Crystal; Symmetry; Case; experiment; Functional; Remark; Result
NbPt2Si3; Pmc21; -; -; LDA; -; density of states N(E) averaged over approximately E_F ± 0.4 eV 0.299 states/eV per atom
ScGaN2; P3m1; -; -; PBE; -; "lowest zone-center optical phonon frequency (negative if imaginary) 143.6 1/cm; mean electronic dielectric constant ε_∞ 6.611; static refractive index n(0) averaged over directions 2.571; n_e − n_o -0.051"
hexagonal zinc telluride; P63mc; -; ZnTe (zinc blende, F-43m): highest zone-centre phonon = 177 cm⁻¹ (single crystal, 300 K, off-resonance Raman); PBEsol; without LO-TO splitting; top zone-centre optical mode 184 1/cm
ordered In0.5Al0.5N; R3m; -; -; PBEsol; -; average volume per atom 12.9 Å³/atom
rock-salt niobium carbide; -; -; -; PBEsol; -; "density of states N(E) averaged over approximately E_F ± 0.2 eV 0.357 states/eV per atom; average electron speed at the Fermi level 8.196 10⁵ m/s"
spinel Y2CdS4; Fd-3m; +3% biaxial strain in the (001) plane; -; PBEsol; doubtful; static k value 15.2
MgCd2Se3; P3m1; P3m1 ordering, 17% unlike pairs; -; HSE06; -; calculated E_g^dir 1.833 eV
EuY4Ge2Si2; Cmce; -; -; PBE+U; -; E_form -0.73 eV/atom
ST12 carbon; -; -; C (Fd-3m): volume = 5.67 Å³/atom (diffraction); CHGNet 0.3.0 (machine-learned potential); -; average volume per atom 5.9 Å³/atom
rock-salt cadmium telluride; Fm-3m; -; -; PBE; -; "density of states N(E) averaged over approximately E_F ± 0.2 eV 0.446 states/eV per atom; average electron speed at the Fermi level 5.329 10⁵ m/s"
NbW3O8; Cmmm; uniaxial strain ε = +4.5% along [001]; -; PBEsol; doubtful: the cells may differ in a second way, such as a distortion that only some of them made, so their differences needn't come from the stated change; avg. transverse strain ε_T -1.367 %
YSc2Al3N6; C2/m; -; -; PBEsol; doubtful; average volume per atom 10.6 Å³/atom
Rb2NaYF6; Fm-3m; constrained to the Cs2NaYF6 lattice; -; HSE06@PBE; -; calculated E_g^dir 8.350 eV
TiPtSe4; P-3m1; biaxial ε_∥ = -1%, (0001) plane; -; GFN1-xTB (tight binding); doubtful: it relaxed to a cell whose proportions differ from the given one's by over 8%; "density of states N(E) averaged over approximately E_F ± 0.2 eV 0.822 states/eV per atom; elastic strain energy 1.160 meV atom⁻¹; average in-plane stress (tensile positive) -1.096 GPa"
PbCdSeTe; R3m; +1.5% uniaxial strain along [11-20]; -; r2SCAN; -; avg. transverse strain ε_T -0.493 %
3C-SiC; F-43m; -; volume = 10.35 Å³/atom (diffraction); PBEsol+D3; -; average volume per atom 10.3 Å³/atom
B20 cobalt monosilicide; -; sheared by +3% between the [001] and [110] axes; -; GFN1-xTB (tight binding); -; lowest zone-center optical phonon frequency (negative if imaginary) 163.4 1/cm
WSeTe; -; 2D sheet, uniaxial ε = +1% along the shortest lattice translation; -; PBEsol; -; electron affinity χ 3.48 eV
ordered In0.5Ga0.5P0.5As0.5; R3m; -; -; PBE+D3(BJ); doubtful: the pseudopotential, basis or grid may have caused an error; lowest zone-center optical phonon frequency (negative if imaginary) -48.80 1/cm
InGaAlAs3; P3m1; -4.5% biaxial strain in the (0001) plane; -; MACE-MPA-0 (machine-learned potential); -; average volume per atom 24.0 Å³/atom
ordered W0.875Mo0.125; P-4m2; -; -; rVV10; -; E_form 0.09 eV/atom
germanium diselenide (GeSe2); P-3m1; constrained to the TiSe2 lattice; unstrained GeSe2 (amorphous): optical gap = 2.2 eV (optical absorption); r²SCAN+rVV10; -; calculated E_gap 0.00 eV
lithium tantalate (LiTaO3); Pnma; -; LiTaO3 (R3c): band gap = 4.7 eV; LDA; -; calculated E_gap 2.57 eV
Cs2PtC2; P-3m1; +4.5% uniaxial strain along [0001]; -; PBEsol; -; "lowest zone-center optical phonon frequency (negative if imaginary) 28.30 1/cm; mean electronic dielectric constant ε_∞ 5.684; static refractive index n(0) averaged over directions 2.384"
Hf3S5Te; -; sheet; -; HSE06@PBE; -; calculated E_gap 0.82 eV
InAlNSb; P3m1; uniaxial strain ε = -1% along [0001]; -; LDA; -; average volume per atom 20.7 Å³/atom
wurtzite aluminum arsenide; P63mc; biaxial ε_∥ = -3%, (0001) plane; unstrained AlAs (zincblende, F-43m): band gap = 2.15 eV (300 K, indirect); PBE0; -; calculated E_gap 2.82 eV
Y2TiAlO6; Fm-3m; -; -; SevenNet-0 (machine-learned potential); -; lowest zone-center optical phonon frequency (negative if imaginary) -277.4 1/cm
ordered Sn0.2Si0.8C; I-4m2; -; -; PET-MAD-S 1.6 (machine-learned potential); -; average volume per atom 11.4 Å³/atom
KC; I41/acd; -; -; MACE-MPA-0 (machine-learned potential); -; "C44 11.07 GPa; Hill-averaged Poisson ratio 0.321; longitudinal acoustic velocity (polycrystalline average) 5.582 km s⁻¹; transverse sound velocity v_t of the polycrystalline aggregate 2.868 km s⁻¹; Debye temperature from elastic constants 321.9 K"
CaMgTe4; P21/c; -; -; LAK; doubtful; CBM effective mass 0.88 m0
Bi2FeAlO6; R3; (0001) plane strained biaxially by +3%, remaining dimensions unchanged; -; mBJ; not the ground state; largest atomic spin magnetic moment 4.120 μB